| compound | space group | system | method | atomic volume [Å3/atom] | measured |
|---|---|---|---|---|---|
| YNbO4 | No. 13 | biaxially strained by +2% in the (010) plane | SevenNet-l3i5 (machine-learned potential) | 12.9 | unstrained YNbO4 (C2/c): volume 12.36 Å³/atom (diffraction) |
| CoPtSi2 | P21 | - | DFT-PBE | 12.8 | - |
| ScInAl2O6 | R3 | - | SevenNet-l3i5 (machine-learned potential) | 10.3 | - |
| TaTe2 | R-3m | -3% uniaxial strain along [11-20] | DFT (LDA) | 25.2 | unstrained TaTe2 (C2/m): volume 26.32 Å³/atom (diffraction) |
| As2FeAlO6 | No. 12 | - | MACE-MPA-0 (machine-learned potential) | 11.9 | - |
| CsVF6 | No. 132 | - | PBE+U | 20.6 | - |
| Si7C | No. 12 | - | DFT-PBEsol | 17.2 | - |
| MoFeP | No. 62 | [001] axis strained uniaxially by +1% | DFT-PBEsol | 11.8 | - |
| Si3Ge3N8 | No. 6 | biaxially strained by -2.25% in the (001) plane | DFT-r2SCAN | 11.0 | - |
| ScYAl2O6 | No. 123 | - | MACE-MPA-0 (machine-learned potential) | 9.9 | - |
| gamma′-Ni3Al | Pm-3m | +1.6% uniaxial strain along [001] | MACE-MPA-0 (machine-learned potential) | 11.3 | - |
| In2Cu | No. 225 | - | MS2 | 20.2 | - |